Q: What does DFT (r2SCAN) give for orthorhombic Sr₃Sn₅ in Cmcm?
A: The cell volume per atom is 31.8 A^3/atom.
In the lab, it shows a volume of 30.90 Å³/atom (diffraction).

Q: What does r2SCAN+rVV10 give for CrF2 in P42/mnm?
A: The heat of formation is -2.66 eV per atom.
When CrF2 (P21/c) is measured, the formation enthalpy is -778 kJ/mol (298 K).

Task: estimate the spin-polarised G₀W₀@HSE06 result for trigonal NiBr₂Cl₂ in P3̄m1 (start: HSE06).
Answer: HSE06+G0W0 offset of the lowest empty d level above the conduction band minimum 0.00 eV

Task: estimate the r2SCAN+U result for Tl2MnF6 in F-43m.
Answer: largest local moment 4.16 Bohr magnetons, μ_0M_s 0.00 T and ferromagnetic stabilization energy relative to the lowest competing magnetic order -34 meV per magnetic atom

Q: What does hybrid DFT (HSE06) give for orthorhombic Ba₂YGaPo₅ in Cmc2₁?
A: The calculated lowest direct bandgap is 0.57 eV.

Q: What does DFT (PBE) give for tetragonal LaOs₂Si₂ in I4/mmm?
A: The density is 10.59 g/cc, the cohesive energy (E_coh) is 6.72 eV per atom and the density of states at the Fermi energy is 0.49 per eV per atom.

Q: What does DFT (r2SCAN) give for Rb2TcOF4 in Cmcm?
A: The largest local moment is 1.66 Bohr magnetons and the μ_0M_s is 0.23 T.

Task: estimate the r2SCAN+U result for NiVO4 in Cmcm.
Answer: ferromagnetic stabilization energy relative to the lowest competing magnetic order 12 meV per magnetic atom